BiLa3S2 [P-3m1, #164] / r2SCAN+rVV10 / volume: 28.6 Å³ per atom
CuHoO2 [P2_1/c, #14] / r2SCAN meta-GGA / energy of formation: -2.59 eV per atom
Ru2Nb3O10 [Pna21] / r2SCAN meta-GGA (remark: the magnetic order is undecided) / largest atomic moment: 0.39 μB / magnetisation: 0.07 T / size of the spin polarisation at Fermi level: 100 % / lead of parallel spins over the best other order: 2 meV per magnetic atom
V2RhGaO8 [C2/m, #12] / r2SCAN+U / bulk modulus: 110 GPa
Al2Te2Se [Cc, #9] / HSE06 hybrid DFT / calculated band gap: 2.87 eV
Ni2MoV5 [P-4m2, #115] / r2SCAN meta-GGA / volume: 12.8 Å³ per atom
Sc3ZrSi3Bi [Cmcm] / r2SCAN+rVV10 / net moment: 0.00 μB per atom
RhSbP [P2_1/c, #14] / r2SCAN+rVV10 / volume: 18.4 Å³ per atom
Ba2La8Al2Sb2O3 [P4/mmm] / r2SCAN+rVV10 / bulk modulus: 60 GPa
Ga4GeSb2Te [I-42m, #121] / r2SCAN+rVV10 / shear modulus: 34 GPa / Young's modulus: 85 GPa
Bi10Se3 [R-3m] / r2SCAN+D4 / bulk modulus: 31 GPa
KZn2H5 [Pnma] / r2SCAN meta-GGA / volume: 14.5 Å³ per atom
V3Ga2Sr3O12 [Ia-3d, #230] / r2SCAN meta-GGA / volume: 12.7 Å³ per atom
half-Heusler CoZrSb / r2SCAN+rVV10 / calculated band gap: 1.22 eV
PdBaS [P6_3/mmc, #194] / r2SCAN meta-GGA / volume: 23.6 Å³ per atom
Fe5Bi3O12 [Ia-3d, #230] / r2SCAN meta-GGA / bulk modulus: 134 GPa
Nb2Sn2O7 [P-1, #2], (100) face / r2SCAN+rVV10 / surface energy: 0.38 J/m²
ZrCu2CaO4 [Pbcm, #57] / r2SCAN meta-GGA / density: 4.65 g/cm³ / energy above competing phases: 43 meV/atom / cohesive energy: 5.75 eV/atom
PaLa2O3Te2 [P4/nmm, #129] / r2SCAN meta-GGA (remark: the magnetic order is undecided) / net moment: 0.12 μB per atom
Ti3N4 [P-3m1, #164] / r2SCAN meta-GGA / net moment: 0.00 μB per atom
ZnMgSi2P4 [I-4, #82] / HSE06 hybrid DFT / calculated band gap: 2.01 eV
ScGd2Rb3O6 [C2/m, #12] / r2SCAN+rVV10 / bulk modulus: 94 GPa
NbCuO3 [C2/m, #12] / r2SCAN meta-GGA / volume: 13.8 Å³ per atom [measured: volume 13.54 Å³/atom (diffraction)]
Ba2CdCrO6 [Fm-3m] / r2SCAN+U / energy of formation: -2.21 eV per atom
MgSm2Si2 [P4/mbm, #127], element: Mg, temperature: 1200, vacancies: 2 / PET-OMat, by classical dynamics (remark: an upper limit) / log10 of Mg's tracer diffusion coefficient (or its upper limit) at 1200 K with 2% of its sites empty, in dynamics under a universal potential: -7.75 cm²/s
AlBi2YCa5BaO6 [Cmcm, #63] / HSE06 hybrid DFT / calculated band gap: 1.74 eV
BaMn2As2 [I4/mmm] / r2SCAN+rVV10 / largest atomic moment: 3.90 μB / magnetisation: 0.00 T / lead of parallel spins over the best other order: -451 meV per magnetic atom [measured: ordered moment 3.88 μB (tetragonal ThCr2Si2-type, for Mn, 10 K, neutron powder diffraction)]
Zr3Li2N4 [R-3m, #166], (0001) face / r2SCAN meta-GGA / work function: 2.43 eV
Ga20Sn5O39Te [Cm], (110) surface / r2SCAN meta-GGA (remark: may be polar) / surface energy: 1.20 J/m²
AlAu3ReSi [P4/nmm, #129] / r2SCAN meta-GGA / bulk modulus: 178 GPa
ZrMgS3 [R-3, #148] / r2SCAN+rVV10 / energy of formation: -1.73 eV per atom
Ga2GeO5 [C2/c, #15] / r2SCAN meta-GGA / volume: 9.8 Å³ per atom